Simulation summary

| Compound | Space group | Case | Theory | Remark | Formation energy [eV/atom] | experiment |
|---|---|---|---|---|---|---|
| ZnSiAsP | I212121 | 1 + 1 superlattice | DFT-PBEsol | - | -0.23 | - |
| Ni<sub>3</sub>Ir<sub>3</sub>Hf<sub>2</sub> | No. 47 | - | optPBE-vdW | doubtful: it includes the strain energy of another functional's geometry | -0.66 | - |
| Ge<sub>4</sub>SPoTe<sub>2</sub> | No. 42 | - | LAK | doubtful: it includes the strain energy of another functional's geometry | 0.06 | - |
| Pd5Pt5Ru2 | Pmmm | 1 + 1 superlattice | DFT-PBEsol | - | 0.05 | - |
| SnPb<sub>3</sub>O | No. 221 | - | DFT-r2SCAN | - | -0.30 | - |
| Ca2Pb2AsP | P4mm | - | PET-OMAD-S (machine-learned potential) | - | -0.65 | - |
| Os8AlGa | P4/n | 2 + 2 superlattice | DFT-r2SCAN | - | 0.14 | - |
| Li4SiGeTe6 | Pmm2 | 1 + 1 superlattice | optB88-vdW | doubtful: it includes the strain energy of another functional's geometry | -0.57 | - |
| Ru<sub>3</sub>Nb | No. 194 | - | LAK | doubtful: it includes the strain energy of another functional's geometry | -0.13 | - |
| CeCs<sub>2</sub>I<sub>5</sub>Br | No. 8 | - | DFT-r2SCAN | - | -1.81 | - |
| FeCrSiGe | No. 123 | superlattice with a 2 + 2 repeat | DFT-PBEsol | - | -0.13 | - |
| SrH<sub>2</sub>S<sub>2</sub> | - | freestanding sheet | rVV10 | - | -0.98 | - |
| InSb<sub>2</sub>Te<sub>4</sub> | - | freestanding sheet | r2SCAN+D3(BJ) | - | -0.14 | - |
| Heusler GaCo<sub>2</sub>Fe | - | - | DFT-PBEsol | - | -0.25 | formation enthalpy -103.2 kJ/mol (powder, 298 K, high-temperature direct synthesis calorimetry) |
| SnCoMn<sub>2</sub> | No. 216 | - | DFT-PBEsol | doubtful | 0.05 | - |
| Cr<sub>4</sub>VNb | No. 216 | superlattice with a 1 + 1 repeat | DFT-r2SCAN | - | 0.20 | - |
| MnSeS | No. 164 | superlattice with a 4 + 4 repeat | rev-vdW-DF2 | - | -0.57 | - |
| Cu<sub>2</sub>Zr<sub>2</sub>SiGeP<sub>2</sub> | No. 11 | superlattice with a 2 + 2 repeat | DFT-PBEsol | - | -0.80 | - |
| KAuAl2O4 | P-6m2 | 1 + 1 superlattice | DFT-PBEsol | - | -2.07 | - |
| Mn<sub>2</sub>Ca<sub>2</sub>SbAsH<sub>2</sub> | No. 99 | superlattice with a 1 + 1 repeat | DFT (LDA) | not the ground state; doubtful: it includes the strain energy of another functional's geometry | -0.59 | - |
| SnAsSe<sub>3</sub> | - | freestanding sheet | PET-OMAD-S (machine-learned potential) | doubtful: it includes the strain energy of another functional's geometry | -0.22 | - |
| Co2Al2Ge | P-3m1 | - | DFT-r2SCAN | - | -0.34 | - |
| PdCoGe<sub>2</sub> | No. 26 | superlattice with a 1 + 1 repeat | DFT-PBEsol | - | -0.41 | - |
| ZnCN<sub>2</sub> (zinc carbodiimide) | No. 166 | - | RPA@r2SCAN | - | -0.01 | - |